We ran r2SCAN+rVV10 on SnTlF3 (Pc) and found that its volume is 18.8 Å³/atom. We ran r2SCAN on bismuth orthotantalate (BiTaO4) (C2/c) and found that its volume is 13.2 Å³/atom. Measurements on BiTaO4 (Pnna) find a volume of 13.72 Å³/atom (diffraction). We ran PBE on MgNa5SiAs (P-6m2) and found that its volume is 24.6 Å³/atom. When magnesium diiodide (MgI2) (I-42d) (non-spin-polarized) is calculated with r2SCAN, the volume is 43.0 Å³/atom. Measurements on MgI2 (P-3m1) find a volume of 34.18 Å³/atom (150 K, diffraction). When AgYGe (P-62m) is calculated with PBE, the volume is 20.9 Å³/atom. We ran r2SCAN on TlSb2O6 (P-31m) and found that its volume is 14.2 Å³/atom. We ran r2SCAN on Fe3CoCaNa3O8 (P-4) and found that its volume is 13.4 Å³/atom. We ran HSE06 on lithium thulium oxide (LiTmO2) (I41/amd) and found that its volume is 12.1 Å³/atom. When Co3Mn2Th (P6/mmm) is calculated with r2SCAN, the volume is 15.2 Å³/atom. We ran r2SCAN on BeMgBaF6 (F-43m) and found that its volume is 12.4 Å³/atom. When GeNCl (Pca21) is calculated with rev-vdW-DF2, the volume is 19.9 Å³/atom. When OsZr6As2 (P-62m) is calculated with r2SCAN, the volume is 20.0 Å³/atom. We ran r2SCAN+U on potassium trichloronickelate(II) (KNiCl3) (Imma) and found that its volume is 22.4 Å³/atom. As measured, KNiCl3 (P63cm) has a volume of 23.80 Å³/atom (diffraction). We ran PBE on HfK2Te3 (Cmc21) and found that its volume is 41.2 Å³/atom. We ran r2SCAN0 on lithium trifluoroberyllate (LiBeF3) (Pbca) and found that its volume is 9.1 Å³/atom. When plutonium(III) fluoride (PuF3) (P63/mmc) is calculated with r2SCAN, the volume is 13.1 Å³/atom. We ran r2SCAN+U+rVV10 on manganese(IV) selenite (Mn(SeO3)2) (P21/c) and found that its volume is 13.5 Å³/atom. We ran PBE on lead hexafluorozirconate (PbZrF6) (Cmcm) and found that its volume is 26.1 Å³/atom. We ran PBE on cubic triiron tetraoxide and found that its volume is 10.5 Å³/atom. Experiment gives Fe3O4 (Fd-3m) a volume of 10.54 Å³/atom (12 K, diffraction). We ran r2SCAN on Pd2RhV (Cmcm) and found that its volume is 14.1 Å³/atom. When indium oxide bromide (InOBr) (Pmmn) is calculated with vdW-DF3-opt2, the volume is 21.5 Å³/atom. We ran r2SCAN on palladous bromide (PdBr2) (R-3m) and found that its volume is 26.6 Å³/atom. Experimentally, PdBr2 (C2/c) has a volume of 27.39 Å³/atom (diffraction). When Fe3CeSi2 (P6/mmm) is calculated with r2SCAN, the volume is 14.7 Å³/atom. When OsSi3P3H (Cmc21) is calculated with r2SCAN, the volume is 15.1 Å³/atom.